First-principles data

We ran r2SCAN+rVV10 on the neutral Zr self-interstitial (Zrᵢ) in tetragonal ordered Hf₀.₇₅Zr₀.₂₅O₂ in P-4m2 (48-atom host supercell) and found that its computed widest gap near the Fermi level is 2.602 eV and its computed gap between filled and empty levels is 1.129 eV. We ran GGA-PBE on monoclinic Ag2 Mg1 Na5 O4 in C2 (dopants far apart) and found that its computed widest gap near the Fermi level is 0.398 eV and its computed gap between filled and empty levels is 0.359 eV. When a neutral missing Si atom (V_Si) (site 2 of 2) in monoclinic ordered Ge₀.₂₅Si₀.₇₅O₂ in P2/m (48-atom host supercell) is calculated with GGA-PBE (remark: doubtful: the moment doesn't fit the electron count, so bands are partly filled on this k-mesh), the computed widest gap near the Fermi level is 3.400 eV and the computed gap between filled and empty levels is 0.000 eV. Experiment gives undoped SiC (2H, P63mc) a band gap of 3.2 eV. We ran GGA-PBEsol on the neutral C self-interstitial (Cᵢ) in 2H-silicon carbide in P6₃mc (36-atom host supercell) and found that its computed widest gap near the Fermi level is 0.518 eV and its computed gap between filled and empty levels is 0.000 eV. In the lab, Bi2Ti4O11 (monoclinic, C2/c) shows an optical gap of 3.24 eV (powder, UV-Vis diffuse reflectance). When monoclinic bismuth tetratitanate in C2/m is calculated with PBE0, the computed widest gap near the Fermi level is 4.240 eV and the computed gap between filled and empty levels is 4.240 eV. In the lab, Ga0.75Al0.25N (alloy, amorphous) shows an optical gap of 4.1 eV (film, from transmission cutoff near 300 nm, UV-visible transmission). When Zn at the Ga position (Zn_Ga) (site 1 of 6) in monoclinic ordered Ga₀.₇₅Al₀.₂₅N in Cm (dopant: Zn, 16.7%) is calculated with GGA-PBEsol, the computed widest gap near the Fermi level is 1.964 eV and the computed gap between filled and empty levels is 0.000 eV. We ran PBE+D3 on monoclinic ordered Ge₁.₅Si₁.₅N₄ in Pm and found that its computed widest gap near the Fermi level is 3.398 eV and its computed gap between filled and empty levels is 3.398 eV. We ran PBE0 on Ta3VO10 in Pm and found that its computed widest gap near the Fermi level is 3.690 eV and its computed gap between filled and empty levels is 3.690 eV. When a neutral Mg antisite on the Zn site (Mg_Zn) in rhombohedral Cd1 Mg2 S4 Zn1 in R3m (32-atom host supercell) is calculated with r2SCAN+rVV10, the computed widest gap near the Fermi level is 2.540 eV and the computed gap between filled and empty levels is 2.540 eV. When a neutral missing Rb atom (V_Rb) in cubic perovskite rubidium magnesium fluoride in Pm-3m (40-atom host supercell) is calculated with r2SCAN+rVV10, the computed widest gap near the Fermi level is 8.268 eV and the computed gap between filled and empty levels is 0.000 eV. When monoclinic La3 O6 Y1 in Pm is calculated with PBE0, the computed widest gap near the Fermi level is 6.064 eV and the computed gap between filled and empty levels is 6.064 eV. We ran PW91 on Si substituting for Ga in GaAlN2 in P3m1 (1 in 9) and found that its computed widest gap near the Fermi level is 3.158 eV and its computed gap between filled and empty levels is 0.000 eV. Experiment gives Sb2 Se1 Te2 (alloy, R-3m) a band gap of 0.38 eV (4.2 K, infrared transmission). When triclinic Sb2 Se1 Te2 in P1 is calculated with PBEsol0, the computed widest gap near the Fermi level is 0.971 eV and the computed gap between filled and empty levels is 0.971 eV. When orthorhombic Ba2 Ge1 in Pnma is calculated with HSE, the computed widest gap near the Fermi level is 0.343 eV and the computed gap between filled and empty levels is 0.343 eV. When monoclinic Mo3 S3 Se7 W2 in Cm is calculated with MS2, the computed widest gap near the Fermi level is 1.037 eV and the computed gap between filled and empty levels is 1.037 eV. We ran GGA-PBEsol on rhombohedral ordered In₀.₄Al₀.₆As in R3m and found that its computed widest gap near the Fermi level is 0.505 eV and its computed gap between filled and empty levels is 0.505 eV. We ran r2SCAN+rVV10 on As at the Se position (As_Se) in a sheet of Hf1 Se6 Zr2 (sublattice concentration 1/24) and found that its computed widest gap near the Fermi level is 0.550 eV and its computed gap between filled and empty levels is 0.000 eV. Experimentally, Al1 Ga1 O3 (alloy, R-3c) has a band gap of 6.45 eV (film, XPS energy-loss onset). We ran LAK on N at the O position (N_O) (site 1 of 2) in rhombohedral Al1 Ga1 O3 in R32 (sublattice concentration 1/24) and found that its computed widest gap near the Fermi level is 2.781 eV and its computed gap between filled and empty levels is 1.950 eV. In experiments on BiSCl (Pnma), the band gap is 1.89 eV (SbSI type). When demicheleite-(Cl) (BiSCl) in Pnma is calculated with PBE+D3(BJ), the computed widest gap near the Fermi level is 1.766 eV and the computed gap between filled and empty levels is 1.766 eV. When a neutral missing Se atom (V_Se) (site 3 of 3) in trigonal Mo1 S1 Se3 W1 in P3m1 (24-atom host supercell) is calculated with r2SCAN+rVV10, the computed widest gap near the Fermi level is 0.670 eV and the computed gap between filled and empty levels is 0.670 eV. We ran HSE06@PBE on Pb6S5Se in P-3m1 and found that its computed widest gap near the Fermi level is 0.624 eV and its computed gap between filled and empty levels is 0.624 eV. We ran LAK on Al at the Si position (Al_Si) (site 3 of 3) in tetragonal Ge6 Si5 Sn1 in P-4m2 (dopant: Al, 20%) and found that its computed widest gap near the Fermi level is 0.242 eV and its computed gap between filled and empty levels is 0.000 eV. When undoped NaSnP (P63mc) is measured, the band gap is 0.95 eV (powder, diffuse reflectance). When a neutral P interstitial in NaSnP in P63mc (24-atom cell) is calculated with r²SCAN, the computed widest gap near the Fermi level is 0.501 eV and the computed gap between filled and empty levels is 0.000 eV. We ran HSE06@PBE on monoclinic Hf1 Pt1 S2 Se2 in Pm and found that its computed widest gap near the Fermi level is 1.201 eV and its computed gap between filled and empty levels is 1.201 eV. As measured, Mg0.5Zn0.5O (alloy) has a band gap of 4.5 eV (film). We ran PBE+D3(BJ) on Al substituting for Zn in MgZnO2 in Pmma (under +2% of biaxial strain in the (100) plane ({0001} on the underlying hexagonal axes), 25% Al) and found that its computed widest gap near the Fermi level is 1.286 eV and its computed gap between filled and empty levels is 0.000 eV. Measurements on CrPb2O5 (C2/m) find a band gap of 2.2 eV (film, spectral photoconductivity). When a neutral missing Pb atom (V_Pb) (3-fold site) in phoenicochroite (CrPb₂O₅) (32-atom host supercell) is calculated with HSEsol, the computed widest gap near the Fermi level is 2.067 eV and the computed gap between filled and empty levels is 2.067 eV. Experimentally, K2CdSe2O6 (R-3m) has a band gap of 4.77 eV (powder, UV-vis diffuse reflectance). We ran HSE06@PBE on K2CdSe2O6 in R-3m and found that its computed widest gap near the Fermi level is 5.470 eV and its computed gap between filled and empty levels is 5.470 eV. When Al at the Pt position (Al_Pt) in orthorhombic Na2 O3 Pt1 in Fddd (sublattice concentration 1/4) is calculated with PBEsol0, the computed widest gap near the Fermi level is 2.442 eV, the computed gap between filled and empty levels is 0.621 eV and the largest spin moment on one atom is 0.266 μB. When a neutral missing Zr atom (V_Zr) in tetragonal ordered Hf₀.₅Zr₀.₅O₂ in P-4m2 (24-atom host supercell) is calculated with r²SCAN, the computed widest gap near the Fermi level is 2.900 eV and the computed gap between filled and empty levels is 0.886 eV. We ran r²SCAN on Ta at the W position (Ta_W) in tetragonal ordered W₀.₅Mo₀.₅O₃ in P4mm (sublattice concentration 1/4) and found that its computed widest gap near the Fermi level is 0.797 eV and its computed gap between filled and empty levels is 0.000 eV. Experimentally, undoped MgTe (F-43m) has a band gap of 3.6 eV. When Sb at the Mg position (Sb_Mg) in zinc-blende magnesium telluride (dopant: Sb, 12.5%) is calculated with HSE06+D3(BJ), the computed widest gap near the Fermi level is 1.166 eV and the computed gap between filled and empty levels is 0.000 eV. When P at the Te position (P_Te) in trigonal ordered WSe₁.₅Te₀.₅ in P3m1 (sublattice concentration 1/4) is calculated with r2SCAN+rVV10 (remark: doubtful: the moment doesn't fit the electron count, so bands are partly filled on this k-mesh), the computed widest gap near the Fermi level is 0.737 eV and the computed gap between filled and empty levels is 0.000 eV.